Calculated properties

crystal  symmetry  system  method  remark  result  expt.
B20 manganese silicide  -  biaxially strained by +1.5% in the (001) plane  DFT (LDA)  -  net magnetic moment μ 0.81 Bohr magnetons per atom  unstrained MnSi (P213): saturation moment per atom 0.2 μB (magnetization measurement)
InAl3P3Sb  P3m1  -  rVV10  -  lowest zone-center optical phonon frequency (negative if imaginary) 46.60 cm-1  -
KNaZn3O4  Cm  -  DFT-PBEsol  -  Debye characteristic temperature from elastic data 363.9 K  -
Ni₃Pb  No. 139  -  HISS+SOC  -  mean atomic volume 13.0 Å³/atom  -
cubic BAs  F-43m  +2% biaxial strain in the (110) plane, other dimensions held  PET-OMat-S (machine-learned potential)  without LO-TO splitting  top zone-centre optical mode 671 cm-1  unstrained BAs (zinc blende, F-43m): highest zone-centre phonon 698 cm⁻¹ (single crystal, 294 K, Raman spectroscopy)
In6As5N  P31m  -0.5% biaxial strain in the (10-10) plane  DFT-PBEsol  -  mean atomic volume 25.4 Å³/atom  -
Ta₅Mo₃  No. 123  -  DFT-PBEsol  -  incompressibility 235 GPa  -
Ba3SrN4Br2  P1  -  PET-OMat-S (machine-learned potential)  -  lowest zone-center optical phonon frequency (negative if imaginary) 59.02 cm-1  -
AlInGa₂S₄Se₂  No. 1  ε_[010] = +1.6%, uniaxial  DFT (r2SCAN)  -  mean atomic volume 24.3 Å³/atom  -
Ga₂Se₂Te  No. 166  biaxially strained by +1% in the (0001) plane  DFT (LDA)  -  lowest zone-center optical phonon frequency (negative if imaginary) -40.07 cm-1  -
LaSc3O6  R-3  -  DFT-PBEsol  -  average electron effective mass 1.56 m_e  -
GaB₃P₂Sb₂  No. 35  -  DFT (LDA)  -  mean atomic volume 16.2 Å³/atom  -
spinel zinc gallium oxide  -  -  GLLB-SC  -  calculated min. direct gap 4.803 eV  -
LaYCN₂O₂  No. 156  under an applied pressure of 5 GPa  DFT-PBEsol  -  lowest zone-center optical phonon frequency (negative if imaginary) 103.5 cm-1  -
gallium monoarsenide  No. 136  biaxially strained by +1.2% in the (001) plane  Tersoff (force field)  -  lowest zone-center optical phonon frequency (negative if imaginary) 30.66 cm-1  -
Mg2HgO3  Pmmm  -  DFT (r2SCAN)  -  mean atomic volume 11.4 Å³/atom  -
BAl3P2As2  Pmm2  -  DFT-PBEsol  doubtful  static dielectric constant κ 11.8  -
delta-tungsten monocarbide  -  +2.25% [0001]/[112̄0] shear strain  DFT-PBEsol  -  lowest zone-center optical phonon frequency (negative if imaginary) 572.3 cm-1  -
Al3B3As4Sb2  P3m1  -1.5% biaxial strain in the (0001) plane  DFT (r2SCAN)  without LO-TO splitting  top zone-centre optical mode 620 cm-1  -
Ga₂Si₂O₇  No. 227  -  r²SCAN0+SOC  -  calculated band-gap energy 4.83 eV  -
Hg6S5Se  P31m  -  DFT (r2SCAN)  -  lowest zone-center optical phonon frequency (negative if imaginary) 21.11 cm-1  -
KLiTe  P-6m2  -  BLYP  -  average electron effective mass 0.28 m_e  -
MgLaYAl  No. 216  -  MS1  -  mean atomic volume 26.8 Å³/atom  -
PdZnF₄  No. 82  -  PBEsol+DMFT  doubtful: the run may have ended in a false, metastable or unconverged electronic or spin state  calculated band-gap energy 3.18 eV  -